r²SCAN+SOC predicts that LaW₂SiGeC (space group P4mm) has a calculated energy band gap of 0.0 eV.

LDA gives anti-CdI2-type dititanium monoxide (space group P-3m1) a calculated energy band gap of 0.0 eV.

BLYP gives Mo₂CrMn₃ (space group R-3m) (+0.5% isotropic strain within the (0001) plane) a calculated energy band gap of 0.0 eV.

GW (G₀W₀@r²SCAN) predicts that Sc₂GaAlN₄ (space group P2/m) has a calculated energy band gap of 2.3 eV.

vdW-DF3-opt2 gives MgTe (space group R-3m) (-1% uniaxial strain along [11-20]) a calculated energy band gap of 2.1 eV. In the lab, unstrained MgTe (F-43m) shows a band gap of 3.6 eV.

evGW0@r²SCAN gives CaCu2SiS4 (space group I-42m) (remark: doubtful: the k-mesh, or the interpolation on it, may be too coarse) a calculated energy band gap of 2.8 eV.

optB86b-vdW predicts that orthorhombic divanadium pentoxide (space group Pmmn) has a calculated energy band gap of 1.8 eV. When it is measured, the band gap is 2.3 eV.

HSE06 predicts that IrPt2Al2 (space group P-3m1) has a calculated energy band gap of 0.0 eV.

N12-SX gives magnesium carbodiimide (space group R-3m) a calculated energy band gap of 5.3 eV.

optPBE-vdW predicts that SrCa5P3At3 (space group Cm) (at 6 GPa) has a calculated energy band gap of 1.5 eV.

HSEsol gives NiSnP (space group F-43m) a calculated energy band gap of 0.0 eV.

PBEsol+DMFT gives VNiAs (space group P-62m) a calculated energy band gap of 0.0 eV.

vdW-DF3-opt1 gives SnGeBi₂Te₅ (space group R3m) a calculated energy band gap of 0.2 eV.

HSE06 gives Ba3HfZrTiO9 (space group P3m1) (+2% biaxial strain in the (0001) plane, other dimensions held) a calculated energy band gap of 4.0 eV.

r²SCAN+rVV10 gives FeCo₂Rh (space group I-4m2) (4 GPa) a calculated energy band gap of 0.0 eV.

PBEsol predicts that Ba2PdAuP2 (space group Amm2) has a calculated energy band gap of 0.0 eV.